Simulation summary

Ba6Au3Sb (space group Amm2, orthorhombic), (100) slab / DFT-r2SCAN / surface energy 0.42 J/m²
HfSeS (space group P3m1, trigonal) / optB86b-vdW / net magnetic moment 0.00 μB per atom
Au3Sb (space group Pmmn, orthorhombic), (111) slab / DFT-r2SCAN / work function 4.76 eV
BeCdGe2As4 (space group I-4, tetragonal) / DD-RSH-CAM with spin-orbit coupling / calculated band gap 0.91 eV
BiCuOTe (space group P4/nmm, tetragonal), (102) slab / DFT-r2SCAN / surface energy 0.33 J/m²
Pt6Cu5In (space group C2/m) / DFT-r2SCAN / net magnetic moment 0.00 μB per atom
α-Zr5Si4 / DFT-PBEsol / density 5.81 g/cm³ / energy above competing phases 6 meV/atom / states at Fermi level 0.55 per eV per atom [observed: density 5.682 g/cm³ (X-ray)]
Li4Ni3Fe3W2O16 (space group Cm, monoclinic) / r²SCAN+U / bulk modulus 130 GPa
pyrochlore La2Ti2O7 (space group Fd-3m, cubic) / r²SCAN+rVV10 / density 5.73 g/cm³ / cohesive energy 7.11 eV/atom [observed: La2Ti2O7 (monoclinic layered perovskite, P21): density 5.78 g/cm³ (theoretical density from unit cell)]
MgCd3Te4 (space group P-43m, cubic) / DFT-r2SCAN / formation energy -0.69 eV per atom
Cu2ZnSiTeS3 (space group Cm, monoclinic), (010) slab / DFT-r2SCAN / surface energy 0.48 J/m²
CoRh4 (space group R-3m, rhombohedral) / DFT-r2SCAN / formation energy 0.03 eV per atom
YBiTe3 (space group R3m) / HSE06+D3 / volume 32.0 Å³ per atom
SrBi2O4 (space group C2/m, monoclinic), Y replacing Sr (YSr) / a hydrogen-like model (on r²SCAN+rVV10's band mass) (remark: a hydrogen-like estimate) / defect's donor level by HSE06, below the conduction-band bottom 0.03 eV / defect's deepest level by HSE06, from the nearer band edge 0.03 eV
GeTe3 (space group P1, triclinic) / r²SCAN+rVV10 / net magnetic moment 0.00 μB per atom
Hf (space group Fm-3m) / DFT-r2SCAN / formation energy 0.09 eV per atom
Nb3Tc2 (space group I4/mmm, tetragonal) / DFT-r2SCAN / formation energy -0.36 eV per atom
MgZnSnO4 (space group P4122, tetragonal), element: O / DFT-r2SCAN / energy of a vacancy of O in a face 2.97 eV
Zn3TeS2 (space group Cc, monoclinic), interstitial Ni atom (Ni_i) / the study of a defect (r²SCAN, against HSE06's band edges) / defect's formation energy in mid-gap, under the growth that favours it 1.90 eV / interstitial's formation energy in mid-gap, from its element 1.90 eV
CdAlAsSe (space group R3m, rhombohedral) / r²SCAN+rVV10 / density 4.85 g/cm³ / energy above competing phases 11 meV/atom / cohesive energy 3.37 eV/atom
Cs3Fe2F9 (space group P63/mmc, hexagonal) / r²SCAN+U / volume 18.4 Å³ per atom [observed: volume 18.45 Å³/atom (diffraction)]
Cu2HgSnSe3S (space group Cm, monoclinic), (110) slab / DFT-r2SCAN / surface energy 0.37 J/m²
Li4Ni3Ti3O7(TeO6)(TeO3) (space group Cm, monoclinic) / r²SCAN+U / net magnetic moment 0.00 μB per atom
Y2PS (space group R-3m, rhombohedral), (10-17) slab / DFT-r2SCAN / surface energy 1.07 J/m²